At the PBEsol, harmonic level, Sm2Au2Cd [P4/mbm] shows a top of the phonon spectrum by PBEsol of 144 cm⁻¹, a most imaginary phonon (negative, or 0 if there is none) by PBEsol of 0 cm⁻¹, a lowest optical phonon at Γ (negative if imaginary) by PBEsol of 40 cm⁻¹, a mean frequency of Au's vibrations by PBEsol of 81 cm⁻¹, a root-mean-square displacement of Au along one axis at 298 K by PBEsol of 0.099 Å and a root-mean-square displacement of Au along one axis at 0 K by PBEsol of 0.0354 Å. According to DD-r2SCANH with spin-orbit coupling, LaSi3N5 [P2_12_12_1, no. 19] has a computed band gap of 5.39 eV. As measured, LaSi3N5 (P212121) has an optical gap of 4.5 eV (as the onset of absorption, at an unstated temperature, by diffuse reflectance). According to DFT-PBEsol, Zr2CN [R-3m, no. 166] has a resistivity at 300 K of a square wire 8 nm wide of 26.1 μΩ cm. According to r2SCAN+rVV10, BaPd2Bi2 [P2_1/m, no. 11] has a density of 9.80 g/cm³, an energy above competing phases of -56 meV/atom, a cohesive energy of 3.95 eV/atom and a states at Fermi level of 0.49 per eV per atom. According to DFT-r2SCAN, LiHgZn [Pnma, no. 62] has a computed band gap of 0.00 eV. At the DFT-r2SCAN level, Sc2NH2 [P-3m1, no. 164] shows a density of 3.58 g/cm³, an energy above competing phases of 5 meV/atom, a cohesive energy of 4.82 eV/atom and a states at Fermi level of 0.30 per eV per atom. According to r2SCAN with independent particles and HSE06's gap, at long wavelengths, SrHgTi2O6 [R3, no. 146] has a long-wave birefringence by independent particles of 0.091 and a long-wave refractive index by independent particles of 2.39. According to DFT-r2SCAN, NaLiWO4 [Imma, no. 74] has a computed band gap of 5.47 eV. According to r2SCAN, for the best-conducting or the mean polarisation, MoSe2S2 [R-3, no. 148] (remark: above a zero of ε1 at 0.48 eV that is too damped to count) has an energy of the lowest plasmon for the best-conducting or the mean polarisation of 9.47 eV. According to DFT-r2SCAN, PbMoO4 [Pmn2_1, no. 31] has a net moment of 0.00 μB/atom. According to DFT-r2SCAN, RhBe [Pm-3m] has an energy of formation of -0.63 eV/atom. At the DFT-r2SCAN level, Ba2BiSbO6 [C2/m, no. 12] shows an electronic permittivity of 4.90, a lowest optical vibration at Γ of 44 cm⁻¹, a highest vibration at Γ, with the longitudinal shift of 684 cm⁻¹ and a mean frequency of the polar vibrations of 142 cm⁻¹. At the r2SCAN+rVV10 level, La2CuAgI [P-6m2, no. 187] shows a net moment of 0.00 μB/atom. According to r2SCAN+rVV10, ordered RbI3Br0.5Cl0.5 [P1, no. 1] has an energy of formation of -0.81 eV/atom. At the DFT-r2SCAN level, NaNi2O4 [Pm, no. 6] (remark: the magnetic order is undecided) shows a net moment of 0.14 μB/atom. At the DFT-HSE06 level, ordered K0.5Na0.5BO2 [R3, no. 146] shows a computed band gap of 6.01 eV. According to DFT-r2SCAN, Ag3Sn [Pmm2, no. 25] has a volume of 19.1 Å³/atom. As measured, Ag3Sn (Pmmn) has a volume of 18.49 Å³/atom (diffraction). According to DFT-r2SCAN, LiAlF4 [Cmc2_1, no. 36] has a volume of 10.8 Å³/atom. At the r2SCAN+rVV10 level, Ir3Te4 [C2/m, no. 12] shows a volume of 22.1 Å³/atom. According to HSE06, on the structure from r2SCAN, NaMgSc(CN2)F4 [Pnma, no. 62] has an electronic permittivity in HSE06 of 2.46. At the linear response in r2SCAN level, Th2Hg [I4/mcm] shows an electron-phonon coupling λ in r2SCAN of 0.59. At the r2SCAN+rVV10 level, RbPbCl3 [Cmcm, no. 63] shows a computed band gap of 3.62 eV. According to DFT-HSE06, Ga2TeSe2 [Cc, no. 9] has a computed least direct gap of 1.33 eV. According to optB86b-vdW, Tl4PbO3 [R-3m, no. 166] has a volume of 22.0 Å³/atom. According to DFT-HSE06, Cu2ZnSiO4 [C222, no. 21] has an energy of formation of -1.63 eV/atom. At the at 0 K, r2SCAN level, wurtzite-derived Zn3WN4 shows a largest clamped Pockels coefficient r of 1.83 pm/V, a clamped n³r in the best direction of 31.2 pm/V and a largest clamped n³r over the permittivity along the field of 2.33 pm/V. According to HSE06 with spin-orbit coupling, SbPoI [P3m1, no. 156] has a share of the conduction edge's spins on one axis in HSE06 of 50 %, a spin splitting at the conduction edge in HSE06 of 190 meV, a band gap with spin-orbit coupling in HSE06 of 0.19 eV, a share of the valence edge's spins on one axis in HSE06 of 50 %, a spin splitting at the valence edge in HSE06 of 385 meV and a Rashba coefficient of the conduction edge in HSE06 of 1.48 eV Å. According to r2SCAN+rVV10, Nb2PTe2 [R-3m, no. 166] has a net moment of 0.00 μB/atom. According to r2SCAN+rVV10, Cs2Ti2O5 [R-3m, no. 166] has a density of 4.19 g/cm³, an energy above competing phases of 104 meV/atom and a cohesive energy of 5.70 eV/atom. According to r2SCAN+rVV10, Bi2BrF7 [Cm, no. 8] has an energy of formation of -2.16 eV/atom. At the the Bethe-Salpeter equation (on r2SCAN's bands) level, SrV2O6 [Pnma] shows a height of the lowest singlet exciton above the lowest triplet of 155.4 meV, a binding energy of the lowest singlet exciton by the Bethe-Salpeter equation of 1.509 eV, a height of the first bright exciton above the lowest singlet of 565 meV and a separation of the lowest singlet from the first that isn't dark of 117 meV. According to DFT-r2SCAN, Y4PdTe4 [P-43m, no. 215] has a width of the hyperbolic range of photon energy of 0.00 eV, a chroma C* of 25, a lightness L* of 51, a redness a* of 25, a yellowness b* of 1 and a least plasma energy over polarisations of 4.78 eV.